* CoAg4Cu5 (P3m1): DFT (PBEsol) mean atomic volume 14 Å^3/atom
* trigonal Zr3TaGa2C2 (No. 164): PET-OMat-S (machine-learned potential) mean atomic volume 16 Å^3/atom
* NbWCo10 (P312), at 1.5 GPa: SevenNet-0 (machine-learned potential) mean atomic volume 12 Å^3/atom
* CuZnGa2 (Cmcm), -3% biaxial strain in the (010) plane: HSE06 hybrid DFT mean atomic volume 15 Å^3/atom
* tetragonal indium monobismuthide (InBi) (No. 123), under an applied pressure of 4 GPa: PET-OMAD-S (machine-learned potential) (remark: doubtful: it relaxed to a cell whose proportions differ from the given one's by over 8%) mean atomic volume 26 Å^3/atom; vs lab value: InBi (P4/nmm) at ambient pressure: volume 29.88 Å³/atom (diffraction)
* Be2CdZnSe4 (I-42m): DFT (PBEsol) mean atomic volume 21 Å^3/atom
* orthorhombic IrCu2Al4 (No. 65): HSE06 hybrid DFT mean atomic volume 14 Å^3/atom
* hexagonal mercury(II) telluride (HgTe) (No. 194), under an applied pressure of 0.5 GPa: HISS (remark: doubtful: it relaxed to a cell whose proportions differ from the given one's by over 8%) mean atomic volume 35 Å^3/atom; vs lab value: HgTe (F-43m) at ambient pressure: volume 33.85 Å³/atom (diffraction)
* tetragonal Ni6InGaN (No. 131): r2SCAN meta-GGA mean atomic volume 11 Å^3/atom
* cubic Ca2HfMoO6 (No. 225): r2SCAN meta-GGA mean atomic volume 13 Å^3/atom
* Sn3GeSi2 (C2221): GFN1-xTB (tight binding) mean atomic volume 28 Å^3/atom
* In7Pb5 (Pmm2), +2.25% biaxial strain in the (001) plane: PET-MAD-S 1.6 (machine-learned potential) mean atomic volume 29 Å^3/atom
* monoclinic Zn2Ga2N2SO (No. 6): DFT (PBEsol) mean atomic volume 13 Å^3/atom
* orthorhombic BaCr2O5 (No. 59): r2SCAN meta-GGA mean atomic volume 14 Å^3/atom
* monoclinic ordered Ga0.5Al0.5P (No. 12): PBEsol+D3 mean atomic volume 21 Å^3/atom
* Ga2TeSe2 (P1): DFT (PBEsol) mean atomic volume 27 Å^3/atom; vs lab value: Ga2TeSe2 (I41md): volume 28.26 Å³/atom (diffraction)